Computed values

Compound & Space group & System & Theory & Remark & Result & measured \\
\hline
PbSi5C6 & C222 & - & PET-OMAD-S (machine-learned potential) & without LO-TO splitting & maximum zone-center phonon frequency (no LO-TO splitting) 812 cm⁻¹ & - \\
Sr$_2$TiNbO$_6$ & I4/m & +3% [110] uniaxial strain & HSE06 & - & electronic DOS in a window of about ±0.2 eV centered on the Fermi energy 0.194 states/eV per atom & - \\
stannite-type Cu$_2$ZnSnS$_4$ & - & +0.75% [100] uniaxial strain & r2SCANh & - & computed E$_g$ (direct) 1.051 eV; strain energy E$_s$ 0.184 meV/atom; longitudinal stress in uniaxial tension (+) or compression (−) 0.401 GPa & - \\
Al$_7$As$_2$Sb$_5$ & R3m & +2% strain along [11$\bar{2}$0], no Poisson relaxation & r²SCAN & - & lowest ω$_{opt}$(Γ) (< 0 if imaginary) 33.44 cm⁻¹ & - \\
marcasite-type RuN$_2$ & - & +3% [001] uniaxial strain & HSE12s & - & electronic DOS in a window of about ±0.2 eV centered on the Fermi energy 0.185 states/eV per atom; strain energy E$_s$ 9.622 meV/atom; longitudinal stress in uniaxial tension (+) or compression (−) 11.85 GPa & - \\
LaMoN3 & Pmc21 & - & r²SCAN & - & lowest ω$_{opt}$(Γ) (< 0 if imaginary) 56.19 cm⁻¹; direction-averaged optical dielectric constant 11.04; orientationally averaged refractive index in the long-wavelength limit 3.323 & - \\
InAl$_2$NAs$_2$ & P3m1 & under biaxial strain of -3% in the (0001) plane & LDA & - & cell volume per atom 19 Å3/atom & - \\
Fe$_2$Ga & I4/mcm & - & r2SCAN+rVV10 & - & computed electronic band gap 0.0 eV & - \\
Ga7N2P2As3 & R3m & +1.5% biaxial strain in the (0001) plane, other dimensions held & r²SCAN & - & average nearest-neighbor distance ⟨d$_{NN}$⟩ 2.231 Å; d$_{min}$(Ga–first shell) 1.946 Å; longest Ga–neighbour distance in the first coordination sphere 2.451 Å & - \\
BaSrTiNbO$_6$ & F$\bar{4}$3m & - & PBEsol & - & lowest ω$_{opt}$(Γ) (< 0 if imaginary) 86.80 cm⁻¹; electron-phonon coupling strength λ 0.183; electronic mean free path ℓ at 300 K 14.63 nm & - \\
SrPd$_2$Ga & R$\bar{3}$m & - & PBEsol & - & bulk modulus K 63 GPa & - \\
ThCr2Si2-type SrCo$_2$Si$_2$ & - & - & SG4 & - & computed electronic band gap 0.0 eV & - \\
Pt$_4$AlGa$_3$Ge$_4$ & P$\bar{4}$3m & +2% strain along [001], no Poisson relaxation & HSE06 & - & computed electronic band gap 0.0 eV & - \\
FeCoNi$_2$ & P4/mmm & under biaxial strain of -1% in the (001) plane & HSE06 & - & electronic DOS in a window of about ±0.2 eV centered on the Fermi energy 0.310 states/eV per atom; spin polarisation of the electronic states near the Fermi level -48.79 %; max. atomic spin moment m$_s$ 3.356 μ_B; strain energy E$_s$ 1.462 meV/atom; mean in-plane stress σ$_∥$ (positive = tensile) -2.022 GPa & - \\
MoZn$_2$Al & P4/mmm & - & PET-OMAD-S (machine-learned potential) & - & bulk modulus K 142 GPa & - \\
NbPt & P4/mmm & - & AM05 & - & formation energy per atom -0.7 eV per atom & - \\
AgInSe$_2$ & C2/m & - & PBEsol & - & cell volume per atom 22 Å3/atom & AgInSe2 (I-42d): volume 27.00 Å³/atom (diffraction) \\
Sn$_3$S$_2$Se$_4$ & Cm & (001)-plane biaxial strain: +1.5%, cell clamped out of plane & r²SCAN & - & computed E$_g$ (direct) 1.117 eV & - \\
TiSSe & P6$_3$mc & - & HSE06+D3(BJ) & doubtful & computed electronic band gap 0.3 eV & - \\
Be$_2$Zn$_2$SeTe$_3$ & Cm & - & DD-r2SCANH & - & computed electronic band gap 2.8 eV & - \\
Al$_6$GaP$_4$As$_3$ & R3m & - & SevenNet-l3i5 (machine-learned potential) & - & bulk modulus K 76 GPa & - \\
Sc$_4$P$_3$S & Cmmm & - & r²SCAN & - & cell volume per atom 19 Å3/atom & - \\
KAgF$_6$ & R$\bar{3}$m & under 4.5 GPa & SCAN+rVV10 & - & computed E$_g$ (direct) 1.763 eV & - \\
RbOsF$_6$ & R$\bar{3}$m & - & SevenNet-l3i5 (machine-learned potential) & - & formation energy per atom -2.2 eV per atom & - \\
K$_2$Na$_2$Cu$_4$TeSe$_3$ & Cm & - & r2SCAN+D3(BJ) & - & average electron effective mass 0.12 m0 & - \\
Mg$_2$GeSn & I4/mmm & - & HSE06 & - & formation energy per atom -0.1 eV per atom & - \\
Cd6S4SeTe & P3m1 & - & GW (G0W0 from HSE06) & - & computed E$_g$ (direct) 0.918 eV & - \\
InAl$_3$P$_3$As & Amm2 & under 2 GPa & r²SCAN & - & unit-cell parameter a 3.941 Å; unit cell dimension b 7.915 Å; c 11.16 Å; density 3.470 g/cm3; average nearest-neighbor distance ⟨d$_{NN}$⟩ 2.394 Å; d$_{min}$(As–first shell) 2.395 Å & - \\
MgLu3O & Pm-3m & - & LDA & - & shear modulus (VRH average) 61.74 GPa; aggregate Young's modulus Y (VRH) 151.1 GPa; elastic stiffness c11 169.2 GPa; elastic stiffness c12 52.29 GPa; elastic stiffness c44 64.04 GPa; Poisson's ratio ν$_H$ in the Hill approximation 0.224 & - \\
Zr$_3$Co$_6$AlIn$_2$ & Immm & - & PBEsol & - & formation energy per atom -0.4 eV per atom & - \\
Pd$_{10}$ZnHg & C2/m & - & r²SCAN & - & electronic DOS in a window of about ±0.4 eV centered on the Fermi energy 1.121 states/eV per atom; max. Γ phonon freq. (computed cell) 214.4 cm⁻¹; mixing energy relative to Pd$_5$Zn and Pd$_5$Hg in the C2/m structure -0.021 meV/atom & - \\
Ca2CdSeO6 & R-3 & - & r2SCAN+D3(BJ)-ATM & doubtful & orientationally averaged effective hole mass (harmonic average) 2.485 m0 & - \\